DFT results

- RuSn₄P₄ in P1: r2SCAN atomic volume 22.1 A^3/atom
- Mo₂RuRh₃Si₂ in I4mm, [110] axis strained uniaxially by -1.6%: MACE-MPA-0 (machine-learned potential) atomic volume 13.6 A^3/atom
- Sn2Ge3S2Se3 in R3m: r2SCAN atomic volume 24.6 A^3/atom
- AgZn₂InSe₄ in I-42m, (001) biaxial strain, ε = -4.5%: PET-OMat-S+D3(BJ) (machine-learned potential) atomic volume 24.3 A^3/atom
- gamma-CuBr in F-43m, at 2 GPa: PBEsol atomic volume 21.1 A^3/atom; vs experiment: CuBr (F-43m) at ambient pressure: volume 23.03 Å³/atom (diffraction)
- palladium monosilicide in P4/nmm: PET-OMAD-S (machine-learned potential) atomic volume 14.0 A^3/atom; vs experiment: PdSi (Pnma): volume 14.65 Å³/atom (diffraction)
- Si₂CGe in Fmm2, [001] axis strained uniaxially by -2.4%: SCAN+rVV10 atomic volume 16.0 A^3/atom
- Ag3SeF in R3: PBEsol atomic volume 19.4 A^3/atom
- Sc2Ru2Al in Immm, +0.8% biaxial strain in the (001) plane: r2SCAN atomic volume 17.7 A^3/atom
- CsRbS in P4₂/mmc: PBEsol atomic volume 40.4 A^3/atom
- In₅GaAsPSb₄ in Cm, [100] axis strained uniaxially by +0.5%: r2SCAN atomic volume 31.3 A^3/atom
- Zr₂AgCu in P4/mmm: r2SCAN atomic volume 18.3 A^3/atom
- HfTaNiSi₃ in Amm2: PBEsol atomic volume 15.0 A^3/atom
- KAgZnSeS in P-1: optB88-vdW atomic volume 25.8 A^3/atom
- pyrite-type PtP2 in Pa-3: LDA atomic volume 15.2 A^3/atom; vs experiment: volume 15.40 Å³/atom (diffraction)
- MgHF in I2₁2₁2₁: PET-MAD-S 1.6 (machine-learned potential) atomic volume 21.5 A^3/atom